r2SCAN gives Ta2WSiC4 [P3m1] (+1.5% biaxial strain in the (0001) plane) a calculated Eg of 0.0 eV.
HSE06 predicts that Cs2ScAlF4Cl4 [I4/mmm] has a calculated Eg of 6.1 eV.
LDA predicts that Zn2Si2P3Bi [C2] has a calculated Eg of 0.6 eV.
r²SCAN-L gives Mg3MoN3 [Cmcm] a calculated Eg of 0.0 eV.
LDA (VWN) gives a sheet of SnS2 (+2% biaxial strain in its plane) a calculated Eg of 1.5 eV.
M06-2X predicts that C5H10N2O6 [P21] (under an applied pressure of 8 GPa) has a calculated Eg of 9.5 eV.
PBEsol gives NaZnBiSb [I4/mmm] a calculated Eg of 0.0 eV.
HSE06 gives CdMg5Te6 [P3m1] a calculated Eg of 2.6 eV.
r²SCAN+rVV10 gives V5Mn4Cu [P4/mmm] a calculated Eg of 0.0 eV.
r²SCAN+rVV10 gives hcp rubidium a calculated Eg of 0.0 eV. Experiment gives Rb (Im-3m) a band gap of 0 eV (a metal, no gap).
HSE06 predicts that CdZrN2 [I41/amd] (+1.5% [001] uniaxial strain, lateral dimensions fixed) has a calculated Eg of 1.4 eV.
PBEsol+D3(BJ) gives Ga5Al3Te3Se5 [P3m1] a calculated Eg of 0.5 eV.
PBEsol predicts that 2H-copper gallium oxide [P63/mmc] has a calculated Eg of 1.0 eV. In the lab, CuGaO2 (phase not stated) shows an optical gap of 3.6 eV (direct absorption edge, at F and L points).
PBEsol+SOC gives BaMg2LaNi [P4/mmm] a calculated Eg of 0.0 eV.
HSE06 predicts that Sr2RuAlO6 [Fm-3m] (remark: not the ground state) has a calculated Eg of 1.8 eV.
M06 gives NaAs3O4I2 [Amm2] (under an applied pressure of 8 GPa) a calculated Eg of 2.2 eV.
HSE06+D3(BJ) gives C8H14O4 [P1] (under an applied pressure of 0.5 GPa) a calculated Eg of 6.8 eV.
HSE06+D3(BJ) gives C4H12I2CuN20 [P4nc] a calculated Eg of 2.8 eV.
AM05 gives orthorhombic chromium monoboride ([001], [010] shear strain component = +3%) a calculated Eg of 0.0 eV. Experiment gives unstrained CrB (orthorhombic, Bf type, Cmcm) a band gap of 0 eV (metallic, no gap).
SCAN+rVV10 predicts that NbWZr2S8 [P3m1] has a calculated Eg of 0.0 eV.
HISS gives V6MnCo [Cmmm] (under an applied pressure of 7.5 GPa) a calculated Eg of 0.0 eV.
HSE06 predicts that Ti2TaC [P63/mmc] has a calculated Eg of 0.0 eV.
sX-LDA gives HfPtGe [Pnma] a calculated Eg of 0.0 eV.
HSE06 predicts that B5AlN4As2 [R3] (in the B5AlN4P2 lattice) has a calculated Eg of 2.8 eV.
HSE06 gives TaCo2B [P21/c] a calculated Eg of 0.0 eV.
HSE06 predicts that K2BiSbO4 [C2] has a calculated Eg of 2.7 eV.
HSE06 predicts that Hf3Cu [P4/mmm] has a calculated Eg of 0.0 eV.
PBEsol+D3(BJ) predicts that stannite Cu2HgSnS4 (biaxial ε∥ = -3%, (001) plane) has a calculated Eg of 0.0 eV. When unstrained Cu2HgSnS4 (I-42m) is measured, the band gap is 0.9 eV (powder, diffuse reflectance).
r2SCAN predicts that CaAuMg3 [I4mm] has a calculated Eg of 0.0 eV.
HSE06 gives NaHTe [P21/m] a calculated Eg of 3.0 eV.
HSE06 predicts that RbLi2SbCl6 [R-3] has a calculated Eg of 4.2 eV.
r2SCAN predicts that Zr2TiWSi4 [Pm] (biaxial ε∥ = +2.25%, (001) plane) has a calculated Eg of 0.0 eV.